Simulation summary

1. scheelite-type LuVO4 (I41/a), +3% shear strain between [100] and [001]: HSE06 hybrid DFT computed lowest direct band-gap energy E_dir 4.173 eV; vs observed: unstrained LuVO4 (I41/amd): band gap = 3.87 eV (luminescence excitation spectra)
2. rock-salt SrSe (Fm-3m), -3.6% biaxial strain in the (001) plane, other dimensions held: DSH computed lowest direct band-gap energy E_dir 4.111 eV; vs observed: unstrained SrSe (NaCl type, Fm-3m): smallest direct gap = 4.47 eV (single crystal, 2 K, direct gap at X point)
3. monoclinic MgPb2SnTe4 (P2/m, monoclinic): PBEsol0 computed lowest direct band-gap energy E_dir 1.209 eV
4. ZrS2 (R-3m), +3% biaxial strain in the (0001) plane: r2SCAN+rVV10 computed lowest direct band-gap energy E_dir 1.646 eV
5. tetragonal SrAgSCl (P4/nmm, tetragonal): HSE06 hybrid DFT computed lowest direct band-gap energy E_dir 2.155 eV
6. orthorhombic SiO2 (silicon dioxide) (Ibam, orthorhombic): DD-PBE0+SOC computed lowest direct band-gap energy E_dir 10.46 eV; vs observed: SiO2 (P42/mnm): optical gap = 8.75 eV (single crystal, 290 K, optical absorption threshold)
7. Mg2STe (P3m1), at 2 GPa: PBE0 computed lowest direct band-gap energy E_dir 3.106 eV
8. β-Si3N4 (P63/m), -2.25% uniaxial strain along [11-20]: r2SCANh computed lowest direct band-gap energy E_dir 5.940 eV; vs observed: unstrained Si3N4 (c (cubic), Fd-3m): band gap = 4.8 eV
9. orthorhombic SbAsS3 (Pmn21, orthorhombic): DSH computed lowest direct band-gap energy E_dir 1.728 eV
10. orthorhombic SrPb4Se2S3 (Immm, orthorhombic): HSE06 hybrid DFT computed lowest direct band-gap energy E_dir 1.427 eV
11. monoclinic KTiO3 (C2/m, monoclinic): HSEsol+SOC computed lowest direct band-gap energy E_dir 3.610 eV
12. orthorhombic-I zirconium oxide: HISS computed lowest direct band-gap energy E_dir 6.407 eV; vs observed: ZrO2 (monoclinic, P21/c): smallest direct gap = 5.3 eV (electron energy loss spectroscopy)
13. orthorhombic SnGe2Si5 (Pmm2, orthorhombic), -1.2% isotropic strain within the (100) plane: HSE06 hybrid DFT computed lowest direct band-gap energy E_dir 0.745 eV
14. tetragonal Zn4S3Se (P-4m2, tetragonal), 16 GPa: AM05 computed lowest direct band-gap energy E_dir 2.484 eV
15. trigonal SrCa2S3 (P-3m1, trigonal), constrained to the SrCa2Se3 lattice: HSE06 hybrid DFT computed lowest direct band-gap energy E_dir 4.211 eV
16. orthorhombic Ga5AlN6 (Cmmm, orthorhombic), -2% isotropic strain within the (001) plane: HSE06 hybrid DFT computed lowest direct band-gap energy E_dir 2.993 eV
17. ScInGa2N4 (R-3m), +2.4% biaxial strain in the (0001) plane: DFT-LDA computed lowest direct band-gap energy E_dir 1.550 eV
18. rhombohedral BaHfTe3 (R-3c, rhombohedral): HSE06 hybrid DFT computed lowest direct band-gap energy E_dir 0.544 eV
19. Al4PAs2Sb (I-42m), +3% uniaxial strain along [100], other dimensions held: HSE06 hybrid DFT computed lowest direct band-gap energy E_dir 1.763 eV, total energy per atom referenced to zero strain 7.227 meV/atom, axial stress under uniaxial loading (tensile positive) 3.299 GPa
20. orthorhombic Al3GaSb2Bi2 (Fmm2, orthorhombic), -3% axial strain in the [010] direction: HSE06 hybrid DFT computed lowest direct band-gap energy E_dir 0.663 eV, total energy per atom referenced to zero strain 7.133 meV/atom, axial stress under uniaxial loading (tensile positive) -2.523 GPa
21. triclinic ZnGeO3 (zinc metagermanate) (P-1, triclinic), constrained to the ZnTiO3 lattice: HSE06 hybrid DFT computed lowest direct band-gap energy E_dir 3.939 eV
22. triclinic Ag2InAlTe2Se2 (P1, triclinic): evGW0@PBEsol computed lowest direct band-gap energy E_dir 1.304 eV
23. o-hafnium dioxide (Pca21, orthorhombic), -3% isotropic strain within the (001) plane: r2SCAN meta-GGA computed lowest direct band-gap energy E_dir 4.950 eV; vs observed: unstrained HfO2 (monoclinic, P21/c): smallest direct gap = 5.61 eV (powder, 300 K, diffuse reflectance)
24. trigonal MgZnSe2 (P3m1, trigonal): DD-RSH-CAM computed lowest direct band-gap energy E_dir 3.305 eV